D019 MoIr₃, biaxially strained by -1% in the (0001) plane by r2SCAN => lattice constant a 5.457 Å, lattice constant c 4.423 Å, density 19.58 g/cm³, mean distance to the nearest neighbour 2.714 Å, shortest distance from Mo to its first shell of neighbours 2.717 Å, longest distance from Mo to its first shell of neighbours 2.729 Å [lab value: unstrained MoIr3 (P63/mmc): a = 5.487, c = 4.385 Å (polycrystal, X-ray powder diffraction)]
Al7PAs4Sb2 [R3m] by r2SCAN => bulk modulus 70 GPa
CsSrBi [P4/nmm], at 2 GPa by HLE16 (remark: doubtful) => hole mass (harmonic mean over directions) 1.218 m_e
ZrNb2Pt [Ama2] by SCAN => density of states within about 0.2 eV of the Fermi level 0.579 states/eV per atom
orthorhombic ZrFe₂B₄ [No. 71] by BEEF-vdW => magnetic moment 0.34 μB/atom
trigonal LaErLi₂Si₂ [No. 164] by PET-OMat-S (machine-learned potential) => shear modulus (Hill average) 47.36 GPa, Young's modulus (Hill average) 112.4 GPa, elastic constant C11 128.8 GPa, elastic constant C12 25.68 GPa, elastic constant C13 31.12 GPa, elastic constant C33 105.2 GPa
rhombohedral Ni₂CuAl₄ [No. 160] by MACE-MPA-0 (machine-learned potential) => lowest optical phonon at the zone centre (negative if imaginary) 54.48 cm⁻¹
orthorhombic CrCo₂ [No. 63] by optB86b-vdW (remark: doubtful: it includes the strain energy of another functional's geometry) => formation energy -0.01 eV/atom